{"compound": "Ni", "space_group": "Fm-3m", "observed": "ordered moment = 0.6 μB (for Ni, reduced to saturation at 0 K)", "method": "DFT-LDA", "electronic density of states near the Fermi level (within about 0.2 eV) [states/eV per atom]": 1.626, "average Fermi velocity [10⁵ m/s]": 2.918, "near-EF spin polarization [%]": -78.19, "maximum atom-resolved spin moment [Bohr magnetons]": 0.611}
{"compound": "Pd6GeSi2", "space_group": "P-6", "method": "SCAN", "average volume per atom [Å3/atom]": 14.2}
{"compound": "Pb2Si3", "space_group": "C2/m", "method": "TPSS", "remark": "doubtful: it includes the strain energy of another functional's geometry", "ΔHf [eV/atom]": 0.39}
{"compound": "CaCu5-type YCu5", "space_group": "P6/mmm", "system": "-0.5% biaxial strain in the (0001) plane", "method": "DFT (r2SCAN)", "remark": "doubtful: the average over energy may be far from the value at the Fermi level itself, and can even change the other way", "electronic density of states near the Fermi level (within about 0.2 eV) [states/eV per atom]": 0.513}
{"compound": "NaNbS3", "space_group": "R3c", "method": "DFT (PBEsol)", "lowest zone-center optical phonon frequency (negative if imaginary) [1/cm]": 14.49}
{"compound": "B2PN", "space_group": "P-4m2", "method": "PET-OMAD-S (machine-learned potential)", "polycrystalline shear modulus in the Voigt-Reuss-Hill approximation [GPa]": 188.5, "polycrystalline Young's modulus (Hill) [GPa]": 441.6, "elastic stiffness coefficient c11 [GPa]": 440.9, "elastic stiffness coefficient c12 [GPa]": 60.19, "elastic stiffness coefficient c13 [GPa]": 133.9, "elastic stiffness coefficient c33 [GPa]": 491.8}
{"compound": "Rb4VS4", "space_group": "P-43m", "system": "(110)-plane biaxial strain: +1%", "method": "MACE-MPA-0 (machine-learned potential)", "E_strain [meV atom⁻¹]": 0.297, "mean in-plane stress σ∥ (positive = tensile) [GPa]": 0.148}
{"compound": "Sb2Te3", "system": "2D sheet", "method": "DFT-LDA", "ionisation energy [eV]": 5.12}
{"compound": "AgPdMn2As2", "space_group": "P-4m2", "method": "DFT (PBEsol)", "remark": "not the ground state", "electronic density of states near the Fermi level (within about 0.2 eV) [states/eV per atom]": 0.610, "near-EF spin polarization [%]": -37.20, "maximum atom-resolved spin moment [Bohr magnetons]": 3.748}
{"compound": "MoCo2Al", "space_group": "Fm-3m", "system": "uniaxially strained by +3% along [001]", "method": "DFT (PBEsol)", "electronic density of states near the Fermi level (within about 0.2 eV) [states/eV per atom]": 0.983, "average Fermi velocity [10⁵ m/s]": 2.340, "near-EF spin polarization [%]": -14.93, "maximum atom-resolved spin moment [Bohr magnetons]": 0.913}
{"compound": "Ni2In3", "space_group": "P-3m1", "system": "pressure: 6 GPa", "method": "DFT (r2SCAN)", "electronic density of states near the Fermi level (within about 0.2 eV) [states/eV per atom]": 0.289}
{"compound": "GeSn4C", "space_group": "Imm2", "method": "PET-MAD-S 1.6 (machine-learned potential)", "lowest zone-center optical phonon frequency (negative if imaginary) [1/cm]": 39.69}